r²SCAN+D3(BJ) predicts that monoclinic ZrTiSe4 (zirconium titanium selenide) [P2/m] ((100) in-plane biaxial strain of +1.5%) (remark: doubtful: the gap is so narrow that the bands may be crossed or inverted) has a computed E_gap of 0.1 eV.
DFT-PBEsol gives La6CdInC2 [P4/mmm] (+0.8% biaxial strain in the (110) plane) a computed E_gap of 0.0 eV.
DFT-PBEsol predicts that tetragonal Li2BiNbO6 (lithium bismuth niobium oxide) [P4/m] has a computed E_gap of 0.0 eV.
r²SCAN+rVV10 gives Al3As2Sb [P3m1] (+0.5% biaxial strain in the (10-10) plane) a computed E_gap of 0.9 eV.
GW (G₀W₀@PBE) gives KI [P63/mmc] a computed E_gap of 5.8 eV. Measurements on KI (Fm-3m) find a band gap of 6.3 eV (direct).
DFT-PBEsol predicts that orthorhombic HfSnO4 (hafnium tin oxide) [Cmmm] (-2% uniaxial deformation along [010]) has a computed E_gap of 2.3 eV.
PW91 gives hexagonal CaCuP (calcium copper phosphide) [P63/mmc] a computed E_gap of 0.0 eV. In experiments on CaCuP (hexagonal, planar Cu-P sheets, P63/mmc), the band gap is 0.9 eV (film, optical transmission and reflection).
DFT-PBE gives rhombohedral intermetallic AgCu2Al2 [R3m] a computed E_gap of 0.0 eV.
HSE06@PBE predicts that tetragonal RbAgO (rubidium silver oxide) [I4/mmm] ((001) in-plane biaxial strain of -0.5%) has a computed E_gap of 3.0 eV.
HSEsol gives a two-dimensional crystal of Al2PbGeI2 a computed E_gap of 0.0 eV.
DFT-PBEsol gives wurtzite GaAs [P63mc] a computed E_gap of 0.4 eV. Experiment gives GaAs (F-43m) a band gap of 1.43 eV (bulk).
RPBE+SOC predicts that NaCl-type tin selenide has a computed E_gap of 0.2 eV. As measured, SnSe (orthorhombic distorted rock salt) has a band gap of 0.9 eV (300 K, indirect).
r²SCAN+D4 predicts that ZnAl2SiO6 [P-3m1] has a computed E_gap of 1.1 eV.
PBE0@PBE predicts that tetragonal magnesium metagermanate [P4mm] (under 1 GPa pressure) has a computed E_gap of 3.9 eV. In the lab, MgGeO3 (Pbca) at ambient pressure shows an optical gap of 5.68 eV (polycrystal, 295 K, diffuse reflectance).
rVV10 predicts that Ge2V2Te5 [P-3m1] (P-3m1 order with 43% unlike pairs) has a computed E_gap of 0.0 eV.
HSE06@PBE gives monoclinic MgZnO2 (magnesium zinc oxide) [Cm] ((001) in-plane biaxial strain of -0.75%) a computed E_gap of 3.7 eV. Experiment gives Mg0.5Zn0.5O (alloy) a band gap of 4.5 eV (film, metastable solid solution).